Calculated properties

compound	space group	case	method	result	experimental value
TlGa₄AlSb₆	P3m1	-	vdW-DF2	formation energy per atom -0.13 eV/atom	-
InAlPSb	Pmm2	-2% equibiaxial strain in (001)	DFT (r2SCAN)	largest P–ligand distance in the first coordination shell 2.575 Å; perpendicular strain ε⊥ along the (001) normal 2.003 %	-
AgInSnTe2Se2	P1	-	hybrid DFT (HSE06)	formation energy per atom -0.40 eV/atom	-
ZrS	P4/nmm	-	DFT (r2SCAN)	atomic volume 18.0 Å^3/atom	volume = 19.88 Å³/atom (diffraction)